{"compound": "ScPb2TaO6", "space_group": "#123", "method": "LDA", "calculated bandgap energy [eV]": 1.96}
{"compound": "CsBrF2", "space_group": "#166", "system": "using the CsClF2 cell parameters", "method": "DD-r2SCANH", "calculated bandgap energy [eV]": 7.79}
{"compound": "monoclinic silver antimony sulfide", "space_group": "#15", "system": "ε_biax = +2.4% in the (100) plane, all other strains zero", "method": "HSE06@PBE", "calculated bandgap energy [eV]": 2.23, "measured": "unstrained AgSbS2 (miargyrite, C2/c): band gap 1.7 eV"}
{"compound": "K2AgCuTe2", "space_group": "P-6m2", "method": "r2SCAN50", "calculated bandgap energy [eV]": 3.75}
{"compound": "In5P2As2Sb", "space_group": "#5", "method": "revM11", "calculated bandgap energy [eV]": 4.48}
{"compound": "Nb4Cu", "space_group": "Fmmm", "method": "PBEsol", "calculated bandgap energy [eV]": 0.00}
{"compound": "C16H11BrO", "space_group": "#14", "system": "pressurized to 3 GPa", "method": "rVV10", "remark": "doubtful: the cell isn't fully relaxed", "calculated bandgap energy [eV]": 1.63}
{"compound": "FeTe3", "space_group": "P21/m", "method": "HSE06", "calculated bandgap energy [eV]": 0.00}
{"compound": "H4MnO2F2", "space_group": "#12", "method": "r2SCAN+rVV10", "calculated bandgap energy [eV]": 2.77}
{"compound": "CuNiO2", "space_group": "#12", "system": "up-up-down magnetic order", "method": "HSE06", "remark": "doubtful", "calculated bandgap energy [eV]": 2.08, "measured": "CuNiO2 (phase not stated): band gap 2.4 eV (sol-gel film, grain size 115 nm)"}
{"compound": "CuNbO3", "space_group": "#14", "system": "+1.6% isotropic strain within the (100) plane", "method": "HSE06", "calculated bandgap energy [eV]": 1.81, "measured": "unstrained CuNbO3 (C2/m): band gap 2.0 eV"}
{"compound": "C2H6S2", "space_group": "#19", "system": "+1.5% shear, axes [100] and [010]", "method": "HISS", "calculated bandgap energy [eV]": 5.94}